{"compound": "TmCo2ScO6", "space_group": "Pmn21", "method": "GGA-PBE", "G-modulus [GPa]": 98, "E-modulus [GPa]": 255}
{"compound": "Ba5In4Te4S7", "space_group": "Imm2", "method": "r²SCAN", "G-modulus [GPa]": 16, "E-modulus [GPa]": 42}
{"compound": "VMnFeSi", "space_group": "F-43m", "method": "GGA-PBE", "G-modulus [GPa]": 145, "E-modulus [GPa]": 365}
{"compound": "DyNiB4", "space_group": "Imma", "method": "GGA-PBE", "G-modulus [GPa]": 120, "E-modulus [GPa]": 295}
{"compound": "La3Mg4Cd4", "space_group": "R-3m", "method": "r²SCAN", "G-modulus [GPa]": 26.7, "E-modulus [GPa]": 65.8}
{"compound": "TaMn", "space_group": "Pm-3m", "method": "r²SCAN", "G-modulus [GPa]": 129, "E-modulus [GPa]": 332}
{"compound": "RbBe2CN3", "space_group": "Pmma", "method": "r²SCAN+rVV10", "G-modulus [GPa]": 43, "E-modulus [GPa]": 110}
{"compound": "AlSiP", "space_group": "P3m1", "method": "r²SCAN", "G-modulus [GPa]": 56, "E-modulus [GPa]": 139}
{"compound": "V3S4", "space_group": "C2/m", "method": "GGA-PBE", "G-modulus [GPa]": 70.3, "E-modulus [GPa]": 170}
{"compound": "AuInO2", "space_group": "R-3m", "method": "r²SCAN+rVV10", "G-modulus [GPa]": 35, "E-modulus [GPa]": 97}
{"compound": "LuIr3B2", "space_group": "P6/mmm", "method": "r²SCAN", "G-modulus [GPa]": 135.5, "E-modulus [GPa]": 348}
{"compound": "CsCuNpSe2S", "space_group": "Cmcm", "method": "r²SCAN", "G-modulus [GPa]": 21.9, "E-modulus [GPa]": 54}
{"compound": "sodium manganate(VII)", "space_group": "P3121", "method": "GGA-PBE", "G-modulus [GPa]": 1.1, "E-modulus [GPa]": 2}
{"compound": "Cs3Fe2W9O30", "space_group": "P1", "method": "r²SCAN+U", "G-modulus [GPa]": 41, "E-modulus [GPa]": 109}
{"compound": "niobia", "space_group": "C2/m", "method": "r²SCAN+rVV10", "G-modulus [GPa]": 49, "measured": "Nb2O5 (P2/m): shear modulus = 58.5 GPa (polycrystal, 295 K, sonic resonance)"}
{"compound": "ScCo2Ge2", "space_group": "I4/mmm", "method": "r²SCAN", "G-modulus [GPa]": 78, "E-modulus [GPa]": 199}
{"compound": "LiScS2", "space_group": "R-3m", "method": "GGA-PBE", "G-modulus [GPa]": 35, "E-modulus [GPa]": 88}
{"compound": "rock-salt lanthanum mononitride", "space_group": "Fm-3m", "method": "r²SCAN", "G-modulus [GPa]": 71.9, "E-modulus [GPa]": 183}
{"compound": "HoAu3", "space_group": "I4/mmm", "method": "GGA-PBE", "G-modulus [GPa]": 23.6, "E-modulus [GPa]": 66}
{"compound": "GdAg2", "space_group": "I4/mmm", "method": "r²SCAN+rVV10", "G-modulus [GPa]": 30, "E-modulus [GPa]": 82}
{"compound": "Sc2PtIn8", "space_group": "P4/mmm", "method": "r²SCAN", "G-modulus [GPa]": 23.7, "E-modulus [GPa]": 64}
{"compound": "TbPdIn", "space_group": "P-62m", "method": "GGA-PBE", "G-modulus [GPa]": 25.6, "E-modulus [GPa]": 70}
{"compound": "TiPtSi", "space_group": "Pnma", "method": "r²SCAN", "G-modulus [GPa]": 105, "E-modulus [GPa]": 269}
{"compound": "PbU2O4Br4", "space_group": "C2/m", "method": "r²SCAN+rVV10", "G-modulus [GPa]": 14, "E-modulus [GPa]": 38}